Crystal	Symmetry	System	Theory	Atomic volume [Å3/atom]	observed
monoclinic KCoVSiO6	C2	-	r²SCAN+U	12	-
Co2AsO3(AsO4)	R3	no spin	r²SCAN+U	12	Co2AsO3(AsO4) (P-1): volume = 11.81 Å³/atom (295 K, diffraction)
KIrB	P6$_{3}$/mmc	-	r2SCAN meta-GGA	19	-
Li2Zn(CO3)2	P-1	-	r²SCAN+rVV10	9	-
Cu$_{2}$MgTe$_{2}$	R-3m	-	r²SCAN+rVV10	22	-
V$_{2}$O$_{5}$	C2/m	-	r²SCAN+rVV10	12	V2O5 (Pmmn): volume = 12.65 Å³/atom (diffraction)
Bi2CoO2F4	I4/mmm	-	r²SCAN+U+rVV10	13	-
NiZr$_{4}$S$_{8}$	C2/m	-	r2SCAN meta-GGA	21	-
LaYP2	R-3m	-	r2SCAN meta-GGA	25	-
Ta$_{2}$NiBe$_{3}$	P6$_{3}$/mmc	-	r2SCAN meta-GGA	12	-
TlOF	P4/nmm	-	r2SCAN meta-GGA	14	-
BaLu$_{2}$PtO$_{5}$	P4/mbm	-	r2SCAN meta-GGA	13	-